Computed values

Within r2SCAN, FeNiAl2 in No. 123 is found to have a V/N of 11.9 A^3/atom. Within r2SCAN+rVV10, Fr4CrPo4 in No. 121 is found to have a V/N of 52.5 A^3/atom. Within r2SCAN, Zr4Co3Zn in No. 25 is found to have a V/N of 17.0 A^3/atom. ZnGa2Te3S in P1 was studied in r2SCAN+rVV10, where its V/N equals 27.7 A^3/atom. Within r2SCAN+U, Ba2LuCu3O6 in No. 123 is found to have a V/N of 14.5 A^3/atom. When Ba2LuCu3O6 (P4/mmm) is measured, the volume is 14.55 Å³/atom (diffraction). Within r2SCAN+U, ZnMoF6 in No. 12 is found to have a V/N of 14.2 A^3/atom. La8Sb4AsSe3 in No. 166 was studied in r2SCAN+rVV10, where its V/N equals 31.5 A^3/atom. Within r2SCAN, YVPt2Sn2 in Pmn21 is found to have a V/N of 21.3 A^3/atom. Within r2SCAN, Ga2Al in No. 12 is found to have a V/N of 17.1 A^3/atom. Within r2SCAN, Sc2Pt2Zn in No. 71 is found to have a V/N of 18.0 A^3/atom. Sr3Au2In9 in Immm was studied in r2SCAN, where its V/N equals 26.3 A^3/atom. NaTl3Mn2Br9 in No. 164 was studied in r2SCAN+U+rVV10, where its V/N equals 29.6 A^3/atom.